Formula & Symmetry & Case & measured & Functional & Result \\
\hline
Na2SeO4 & No. 63 & under uniaxial strain of -0.75% in the [010] direction & unstrained Na2SeO4 (Fddd): volume 13.94 Å³/atom (diffraction) & PET-OMat-S (machine-learned potential) & volume 14.5 Å³/atom \\
CoAg3Cu4 & No. 25 & - & - & PET-OMat-S (machine-learned potential) & lowest ω_opt(Γ) (< 0 if imaginary) 81.83 cm⁻¹ \\
RuCo8 & No. 139 & same cell size and shape as RuIr8 & - & DFT (r2SCAN) & calculated band gap 0.00 eV \\
Ag2Bi2ZrO4Se2 & No. 139 & +1.5% equibiaxial strain in (001) & - & BEEF-vdW & volume 17.7 Å³/atom \\
TiPtTe4 & No. 10 & - & - & r2SCAN+D3(BJ) & volumetric mass density 7.771 g/cm³; average nearest-neighbor distance 2.719 Å; a 6.050 Å; b lattice parameter 3.943 Å; length of lattice vector c 6.749 Å; angle between the a and c axes of the conventional cell 90.47 degrees \\
CoRh4Ni2Cu & P4mm & on the lattice of CoPt4Ni2Cu & - & DFT (r2SCAN) & density of states within about 0.2 eV of the Fermi energy 1.012 states/eV per atom; spin polarization ratio near the Fermi energy -55.01 %; maximum spin magnetic moment on a single atom 2.261 μ_B \\
BeSc2SiN4 & No. 121 & - & - & MS1 & hole conductivity effective mass (directional harmonic mean) 1.964 mₑ \\
MgGa2SnO6 & R3 & - & - & hybrid DFT (HSE06) & strong-absorption onset (α = 10 μm⁻¹) 5.214 eV; optical reflectivity at a wavelength of 589 nm 9.407 %; n(589 nm) 1.885; imaginary part of the refractive index at 589 nm 0.000; n(193 nm) 2.132; imaginary part of the refractive index at 193 nm 0.304 \\
CdHg4Se2Te3 & No. 119 & - & - & B3LYP & calculated Eg (direct) 0.255 eV \\
Sr2CoPO6 & No. 225 & - & - & vdW-DF2 & density of states within about 0.2 eV of the Fermi energy 0.476 states/eV per atom; spin polarization ratio near the Fermi energy -99.87 %; maximum spin magnetic moment on a single atom 2.789 μ_B \\
H4SnNBr3 & No. 146 & - & - & LAK & electron effective mass 0.70 mₑ \\
TiCu4Cd & F-43m & - & - & DFT (LDA) & formation energy per atom -0.08 eV atom⁻¹ \\
Pt3Se4Te2 & Cm & at 1.5 GPa & - & HSE06+D3(BJ) & calculated band gap 0.00 eV \\
CsRb3Gd4S8 & No. 166 & - & - & DFT (PBEsol) & volumetric mass density 4.816 g/cm³; average nearest-neighbor distance 2.905 Å; a 8.140 Å; length of lattice vector c 22.98 Å; mean distance between the sulfur site and the 3 closest atoms 2.769 Å \\
Hg3Be5S7Se & No. 156 & - & - & B1WC & calculated band gap 1.36 eV \\
BaBi2O4 & No. 227 & same cell size and shape as BaLu2O4 & - & hybrid DFT (HSE06) & calculated band gap 2.20 eV \\
Co6NiTa2V2 & No. 156 & -1.5% equibiaxial strain in (0001) & - & MACE-MPA-0 (machine-learned potential) & E(ε) − E(0) 7.783 meV atom⁻¹; avg. in-plane stress (+ = tension) -6.704 GPa \\
Sc2Cu11AuIn2 & I4/mmm & - & - & PET-OMat-S (machine-learned potential) & elastic constant C44 58.32 GPa; ν_VRH 0.360; polycrystalline longitudinal elastic wave velocity vl 4.231 km s⁻¹; polycrystalline shear wave velocity 1.979 km s⁻¹; θD from elastic constants 271.1 K \\
CaCu3O4 & No. 223 & - & - & DFT (r2SCAN) & calculated band gap 0.00 eV \\
Tl2O & No. 166 & under uniaxial strain of -0.75% in the [11-20] direction & - & rev-vdW-DF2 & hole conductivity effective mass (directional harmonic mean) 0.184 mₑ; E(ε) − E(0) 0.211 meV atom⁻¹; σ_uniaxial (tensile > 0) -0.305 GPa \\
RuCo3Ag & No. 160 & P = 8 GPa & - & DFT (PBEsol) & net magnetization 0.91 μB per atom \\
GaAlAsSb & No. 156 & - & - & DFT (LDA) & lowest ω_opt(Γ) (< 0 if imaginary) 48.59 cm⁻¹ \\
ScRe5 & No. 12 & - & - & DFT (r2SCAN) & volumetric mass density 17.65 g/cm³; average nearest-neighbor distance 2.670 Å; a 9.915 Å; b lattice parameter 3.093 Å; length of lattice vector c 6.333 Å; angle between the a and c axes of the conventional cell 109.0 degrees \\
CoNi3Se4 & P-43m & -1% biaxial strain in the (110) plane & - & mBEEF & calculated band gap 0.00 eV \\